First-principles data

Task: estimate the PBEsol+DMFT result for Fe3GaAl2 intermetallic (space group P4/mmm).
Answer: maximum dynamically screened moment of a d shell in the paramagnetic state 0.619 μB, maximum instantaneous local moment of a d shell 1.754 μB and mass enhancement factor 1.771

In experiments on NbSe2 (P63/mmc), the bulk modulus is 41 GPa.
Task: estimate the HSE06+D3(BJ) result for 1T-NbSe2 (space group P-3m1).
Answer: compression modulus 61 GPa

Task: estimate the HSE06 result for BaSrSnO4 (space group Cmcm).
Answer: ΔEf -2.45 eV per atom

Task: estimate the PBEsol+SOC result for Rb2NaFeH6 (space group P-3m1).
Answer: theoretical bandgap energy 0.00 eV

Experiment gives ZnSe (F-43m) a volume of 22.55 Å³/atom (diffraction).
Task: estimate the Stillinger-Weber (force field) result for zinc monoselenide (space group R3m).
Answer: V/N 22.8 Å3/atom

Q: What does N12-SX give for C4H5F3O3 (space group P-1) (pressure: 6 GPa)?
A: The theoretical bandgap energy is 6.72 eV.

Q: What does PET-OMat-S (machine-learned potential) give for hafnium antimonide (HfSb) (space group P2_13)?
A: The V/N is 22.3 Å3/atom.

Measurements on ZnO (P63mc) find a longitudinal speed of sound of 6350 m/s and a Debye temperature of 419 K (298 K, from elastic constants, sound velocities). Measurements on ZnO (wurtzite, P63mc) find a transverse speed of sound of 2945 m/s, or 2.945 km/s.
Q: What does SevenNet-l3i5 (machine-learned potential) give for rocksalt zinc monoxide (space group Fm-3m)?
A: The longitudinal sound velocity vl (polycrystalline) is 6.165 km/s, the S-wave velocity of the polycrystalline material is 3.011 km/s and the Debye temperature ΘD from the average sound velocity is 464.3 K.

Task: estimate the PBEsol+D3(BJ) result for Cu4AgAl intermetallic (space group C2/m).
Answer: theoretical bandgap energy 0.00 eV

Q: What does HSE12s give for barium tantalum oxide (Ba2TaO4) (space group I4/mmm) (uniaxial strain ∥ [001]: +0.8%)?
A: The V/N is 15.8 Å3/atom.

Task: estimate the MS0 result for CaZrPI (space group R3m) (remark: doubtful: the average over energy may be far from the value at the Fermi level itself, and can even change the other way).
Answer: density of electronic states g(E) within roughly 0.2 eV on either side of the Fermi level 0.429 states/eV per atom

Task: estimate the HSE06+D3(BJ) result for titanium tin platinum selenide (TiSnPtSe6) (space group P3m1) (remark: doubtful).
Answer: theoretical direct gap Eg,dir 0.642 eV